## SnO [P31c]
GGA-PBE results
magnetic moment: 0.00 μB/atom

## PrMn₂SiC [Cmcm]
GGA-PBE results
bulk modulus B: 138 GPa

## ordered Sr₀.₅Ca₀.₅CO₃ [P2₁/c]
r²SCAN results
bulk modulus B: 74 GPa

## NbW [Pm3̄m]
r²SCAN results
magnetic moment: 0.00 μB/atom

## BaAu [Pnma]
r²SCAN results
ρ_calc: 8.29 g/cc
formation energy ΔEcp relative to the most competing phases: -48 meV atom⁻¹
E_coh: 3.52 eV/atom
N(EF): 0.64 per eV per atom

## Zr₂Ir₂PbBi [P4̄m2]
r²SCAN results
volume per atom: 22.3 Å³/atom

## RaPbF₄ [P4/nmm]
r²SCAN+rVV10 results
magnetic moment: 0.00 μB/atom

## scheelite-type PbWO₄
r²SCAN, of the electrons alone, at long wavelengths results
refractive index: 2.137
birefringence: 0.062
experimental value: refractive index 2.2 (stolzite, at 589 nm, natural mineral), size of the birefringence 0.08 (stolzite, at 589 nm)

## ZrCuSi₂ [P4/nmm]
GGA-PBE results
G-modulus: 87 GPa
elastic modulus (E): 213 GPa

## TlIrSe₃ [Cmcm]
r²SCAN+rVV10 results
remark: the crystal is unstable
exothermicity of the O₂ uptake reaction: 3.12 eV per molecule

## Ta3B4 [Immm]
r²SCAN results
bulk modulus B: 309 GPa

## LiNi₃ [Pm3̄m]
r²SCAN results
magnetic moment: 0.41 μB/atom

## TlLaS₄ [P4/nbm]
r²SCAN results
volume per atom: 25.5 Å³/atom

## Ag2S [Cmcm]
HSE results
computed bandgap: 2.09 eV
experimental value: Ag2S (P21/c): band gap 0.92 eV (powder, diffuse reflectance spectroscopy)

## K₅InTe₄ [I4̄]
r²SCAN+rVV10 results
ΔEf: -1.05 eV/atom

## CsAuCl₂ [P6₃/mmc]
HSEsol results
magnetic moment: 0.00 μB/atom

## BaCl₂·2H₂O [P4/nmm]
HSE results
computed Eg^dir: 6.23 eV

## Rb₃VTe₄ [I4̄3m]
r²SCAN results
magnetic moment: 0.00 μB/atom

## B2P3 [Pm]
r²SCAN+rVV10 results
exfoliation energy: 27.0 meV/Å²

## 6H-SrMnO₃
r²SCAN+U results
volume per atom: 11.4 Å³/atom

## MnIrBe₂ [Fm3̄m]
r²SCAN results
ρ_calc: 10.30 g/cc
formation energy ΔEcp relative to the most competing phases: -22 meV atom⁻¹
E_coh: 5.02 eV/atom
N(EF): 0.21 per eV per atom

## MgV₂O₆ [I4₁22]
r²SCAN results
ΔEf: -2.54 eV/atom
experimental value: MgV2O6 (C2/m): formation enthalpy -2202 kJ/mol (298 K)

## K5AuO2I2 [Pbam]
HSE results
computed Eg^dir: 3.32 eV

## Ni3Zn2Al [P-3m1]
r²SCAN results
computed bandgap: 0.00 eV

## B₆Se [R3̄m]
r²SCAN+rVV10 results
magnetic moment: 0.00 μB/atom

## CsGa₄As₃S₂ [P4̄m2]
r²SCAN+rVV10 results
magnetic moment: 0.00 μB/atom

## RhPtBi₃Sb [C2/m]
r²SCAN results
bulk modulus B: 43 GPa

## Ni₄CuB₄ [Immm]
GGA-PBE results
ΔEf: -0.18 eV/atom

## Zr₃Nb₇C₃ [P4/mmm]
r²SCAN results
ρ_calc: 7.65 g/cc
formation energy ΔEcp relative to the most competing phases: 34 meV atom⁻¹
E_coh: 6.97 eV/atom
N(EF): 0.83 per eV per atom

## Ag₂MnO₃ [C2/m]
GGA-PBE results
max. atomic moment: 2.43 Bohr magnetons
magnetic polarization J: 0.00 T
lowest energy among non-FM spin configurations, referenced to FM: -38.2 meV per magnetic atom

## LuAgAl [P6̄2m]
r²SCAN results
ΔEf: -0.41 eV/atom

## ordered Cd₀.₅Zn₀.₅S [I4̄2d]
r²SCAN+rVV10 results
magnetic moment: 0.00 μB/atom